Crystal & Symmetry & Case & Method & Cell volume per atom [A^3/atom] & lab value \\
\hline
LiCsBr2 & P4/mmm & - & PET-OMAD-S (machine-learned potential) & 29 & - \\
nickel & - & - & RPBE & 11 & volume = 10.94 Å³/atom (293 K, diffraction) \\
Hf2CuAl & P3m1 & - & DFT (PBEsol) & 18 & - \\
rock-salt lead(II) sulfide & - & - & DFT-LDA & 25 & volume = 26.06 Å³/atom (250 K, diffraction) \\
orthorhombic Ca$_{3}$PbF$_{8}$ & #65 & - & DFT (PBEsol) & 14 & - \\
trigonal CdAl$_{2}$HfO$_{6}$ & #164 & +1.5% biaxial strain in the (0001) plane & DFT (PBEsol) & 11 & - \\
orthorhombic WRuIr$_{2}$ & #25 & +1% uniaxial strain along [001] & DFT (PBE) & 15 & - \\
hexagonal boron nitride & #187 & +3% uniaxial strain along [11-20] & rev-vdW-DF2 & 9 & unstrained BN (F-43m): volume = 5.91 Å³/atom (diffraction) \\
hexagonal HfZr & #187 & - & rSCAN & 23 & - \\
orthorhombic TaRe & #65 & - & DFT-LDA & 16 & - \\
monoclinic Mg$_{3}$In$_{3}$Si$_{2}$ & #6 & -2.4% biaxial strain in the (001) plane & DFT (PBE) & 22 & - \\
cubic Tl$_{2}$AgTiF$_{6}$ & #225 & - & PET-OMat-S (machine-learned potential) & 18 & - \\
orthorhombic SnGeSi$_{2}$O$_{8}$ & #44 & - & SevenNet-0 (machine-learned potential) & 10 & - \\
rhombohedral BiRuO$_{3}$ & #161 & - & MACE-MPA-0 (machine-learned potential) & 13 & - \\
tetragonal CdSc$_{2}$O$_{4}$ & #82 & at 4 GPa & PET-OMat-S+D3(BJ) (machine-learned potential) & 16 & - \\
TaV$_{2}$ Laves phase & #227 & +3.6% biaxial strain in the (001) plane & r2SCAN meta-GGA & 15 & unstrained TaV2 (Fd-3m): volume = 15.29 Å³/atom (diffraction) \\
orthorhombic Hf$_{3}$SnO$_{8}$ & #25 & - & MACE-MPA-0 (machine-learned potential) & 11 & - \\
tetragonal WRuN & #129 & +2.4% uniaxial strain along [100] & r²SCAN+SOC & 12 & - \\
orthorhombic HfWO$_{5}$ & #26 & - & DFT (PBEsol) & 19 & - \\
trigonal Be$_{4}$MoCr & #164 & - & DFT (PBE) & 10 & - \\
wurtzite-derived β-copper gallium oxide & - & - & r2SCAN meta-GGA & 12 & volume = 11.90 Å³/atom (293 K, diffraction) \\
rhombohedral Co$_{2}$PdNi$_{2}$ & #166 & - & r2SCAN meta-GGA & 12 & - \\
CoMnP & P-62m & started as P-62m & SevenNet-l3i5 (machine-learned potential) & 11 & CoMnP (Pnma): volume = 11.63 Å³/atom (diffraction) \\
cubic CaPb$_{2}$TeO$_{6}$ & #225 & - & SevenNet-l3i5 (machine-learned potential) & 15 & - \\